Simulation summary

When BP (F-43m) is measured, the volume is 11.68 Å³/atom (diffraction). With SevenNet-l3i5 (machine-learned potential), we obtain for wurtzite boron phosphide a cell volume per atom of 11.7 Å3/atom.
Experimentally, Ba2CuWO6 (I4/m) has a volume of 13.37 Å³/atom (diffraction). With PET-OMat-S (machine-learned potential), we obtain for Ba2CuWO6 (P4/mmm) (P4/mmm order with 33% unlike pairs) a cell volume per atom of 14.6 Å3/atom.
Calculations on YScIn2Al2N6 (P3m1) with PBEsol yield a cell volume per atom of 11.2 Å3/atom.
With PET-OMAD-S (machine-learned potential), we obtain for Na2MgGeO4 (C2/m) (+1.5% biaxial strain in the (001) plane) a cell volume per atom of 10.6 Å3/atom.